- Ba2SeH2 in I4/mmm: B1WC calculated E_g 3.06 eV
- Y2In2GaN5 in R-3m: DFT-PBEsol formation energy per atom -0.66 eV per atom
- Mg4LiAg2 in R-3m, on the lattice of Mg4PdAg2: DFT (r2SCAN) phonon-limited basal-plane resistivity at room temperature 5.207 micro-ohm cm, phonon-limited electrical resistivity ρ_c at room temperature 9.853 micro-ohm cm, dimensionless electron–phonon coupling λ_el-ph 0.239, electron mean free path λ (300 K) 21.59 nm
- YTaO4 in C2/m: r2SCAN+D3(BJ)-ATM volume 15.2 Å^3/atom; vs measured: YTaO4 (P2/c): volume = 12.22 Å³/atom (diffraction)
- MgCd2BeSSe3 in Pm: PET-OMAD-S (machine-learned potential) lowest zone-center optical phonon frequency (negative if imaginary) 25.30 cm-1
- NaCdBi in F-43m: PET-MAD-S 1.6 (machine-learned potential) G_VRH 16.97 GPa, Young's modulus (Voigt–Reuss–Hill average) 43.45 GPa, elastic stiffness constant C11 52.11 GPa, elastic stiffness constant C12 23.40 GPa, elastic stiffness constant C44 18.98 GPa, ν_VRH 0.280
- Hf2CSi in Pmn21: PET-OMat-S (machine-learned potential) volume 16.2 Å^3/atom
- paramontroseite VO2 in Pnma, (001) in-plane biaxial strain of +1%: DFT (r2SCAN) (remark: without LO-TO splitting) ω_max(Γ) 605 cm-1; vs measured: unstrained VO2 (low-temperature phase, P21/c): highest zone-centre phonon = 710 cm⁻¹ (infrared-active, E perpendicular to a_m, infrared spectroscopy)
- CaAg4P2 in Cmmm, (001) in-plane biaxial strain of +0.8%: hybrid DFT (HSE06) density of states N(E) averaged over approximately E_F ± 0.2 eV 0.196 states/eV per atom, E_strained − E_unstrained 1.077 meV atom⁻¹, average in-plane stress (σ_xx + σ_yy)/2 (tensile > 0) 1.077 GPa
- Y2AlN3 in Immm, (010) in-plane biaxial strain of +1.6%: HISS calculated direct band gap 2.915 eV
- Pd3Ni3Ge2Si in P-62m: SCAN (remark: doubtful: it includes the strain energy of another functional's geometry) formation energy per atom -0.54 eV per atom
- K2NaLiSSe in Pmm2, (100) in-plane biaxial strain of +1%: r2SCAN+D3(BJ) (remark: without LO-TO splitting) ω_max(Γ) 307 cm-1
- Na2CaSbH in P4/mmm: rev-vdW-DF2 volume 21.5 Å^3/atom
- SrZrO2S in P4mm: DFT-PBEsol directionally averaged long-wavelength refractive index 2.225, optical birefringence (extraordinary minus ordinary) 0.140
- TiWCu2Ge4 in P4mm: DFT (r2SCAN) theoretical density 9.227 g/cm³, mean NN distance 2.541 Å, lattice parameter a 3.642 Å, lattice parameter c 8.810 Å, average nearest-neighbor distance at the 12-coordinate W site 2.819 Å
- A15 V3Pt in Pm-3n, +2.4% biaxial strain in the (001) plane: DFT (r2SCAN) lowest zone-center optical phonon frequency (negative if imaginary) 82.21 cm-1